## ordered ScAs0.5Sb0.5 (#123)
SevenNet-l3i5 (machine-learned potential) results
volume per atom: 23 Å³/atom

## CrZn3 (I4/mmm)
PET-OMat-S (machine-learned potential) results
volume per atom: 14 Å³/atom

## WFe2Ni (#123)
r²SCAN results
volume per atom: 12 Å³/atom

## Ag2HfSO6 (Fm-3m)
HSE06 results
volume per atom: 10 Å³/atom

## Zr2V2C3 (#12)
PET-OMAD-S (machine-learned potential) results
volume per atom: 12 Å³/atom

## Sr6ZnIn (#65)
r²SCAN results
volume per atom: 43 Å³/atom

## V2Au (#12), under biaxial strain of +1% in the (100) plane
HSE06 results
volume per atom: 15 Å³/atom

## C12H12N2Te2 (#2), at a pressure of 4 GPa
rVV10 results
remark: doubtful: the cell isn't fully relaxed
volume per atom: 10 Å³/atom
expt.: C12H12N2Te2 (P-1) at ambient pressure: volume = 11.63 Å³/atom (93 K, diffraction)

## ordered TiTa0.5Nb0.5NiSi5 (#139)
GGA-PBEsol results
volume per atom: 14 Å³/atom

## Ti2FePt9 (P4/mmm)
r²SCAN results
remark: not the ground state
volume per atom: 15 Å³/atom

## Ag4SrCS (#187)
MACE-MPA-0 (machine-learned potential) results
volume per atom: 22 Å³/atom

## Sr4Se3 (#166)
rev-vdW-DF2 results
volume per atom: 35 Å³/atom

## Ga4Al2PSb5 (#146)
SevenNet-0 (machine-learned potential) results
volume per atom: 29 Å³/atom

## In4Ga3P6Sb (#160)
vdW-DF2 results
volume per atom: 27 Å³/atom

## La2Ga2ZnCd (P-3m1)
MACE-MPA-0 (machine-learned potential) results
volume per atom: 24 Å³/atom

## Sc4CSeS2 (Imma), Imma order with 62% unlike pairs
GGA-PBEsol results
volume per atom: 17 Å³/atom

## WSe2 (P-6m2)
GFN1-xTB (tight binding) results
remark: doubtful: it relaxed to a cell whose proportions differ from the given one's by over 8%
volume per atom: 19 Å³/atom
expt.: WSe2 (P63/mmc): volume = 20.15 Å³/atom (diffraction)

## WCoPt6 (#69)
r²SCAN results
remark: doubtful
volume per atom: 15 Å³/atom

## cubic BAs
r²SCAN results
volume per atom: 14 Å³/atom
expt.: volume = 13.63 Å³/atom (diffraction)

## 2Ha-TaSe2, uniaxial strain ∥ [11-20]: -3%
r2SCAN+D3(BJ) results
volume per atom: 22 Å³/atom
expt.: unstrained TaSe2 (P63/mmc): volume = 21.58 Å³/atom (diffraction)

## Ca6In2O (#225), under biaxial strain of +2% in the (110) plane
HSE03 results
volume per atom: 29 Å³/atom

## BiSbTe2Se2 (#8), at a pressure of 0.5 GPa
GGA-PBEsol results
remark: doubtful: the cell's symmetry or starting geometry may have kept it from a lower structure
volume per atom: 31 Å³/atom

## Cd2Hg4S5Se (#156)
Stillinger-Weber (force field) results
volume per atom: 25 Å³/atom

## monoclinic CBr4 (C2/c), at 2 GPa
rVV10 results
volume per atom: 26 Å³/atom
expt.: CBr4 (C2/c) at ambient pressure: volume = 31.88 Å³/atom (diffraction)

## 1T-NbSe2 (P-3m1), -2.4% uniaxial strain along [11-20]
r2SCAN+D3(BJ) results
volume per atom: 22 Å³/atom
expt.: unstrained NbSe2 (P-6m2): volume = 22.24 Å³/atom (diffraction)

## Ag2VPO6 (#12), under biaxial strain of -1% in the (100) plane
GGA-PBEsol results
volume per atom: 12 Å³/atom
expt.: unstrained Ag2VPO6 (C2/m): volume = 12.33 Å³/atom (diffraction)

## VS2 (#42)
rev-vdW-DF2 results
volume per atom: 17 Å³/atom

## SrNb2S6 (#162)
vdW-DF-cx results
volume per atom: 24 Å³/atom

## PdPtAgZn (I4/mmm)
LDA results
volume per atom: 14 Å³/atom

## FeNiAl2 (#123)
r2SCAN+rVV10 results
volume per atom: 12 Å³/atom

## Pt2Cu3Al5 (#123), uniaxial strain ∥ [110]: +2.4%
MACE-MPA-0 (machine-learned potential) results
volume per atom: 14 Å³/atom

## hexagonal WSi2, uniaxial strain ∥ [0001]: -1%
SCAN results
volume per atom: 13 Å³/atom
expt.: unstrained WSi2 (I4/mmm): volume = 13.48 Å³/atom (diffraction)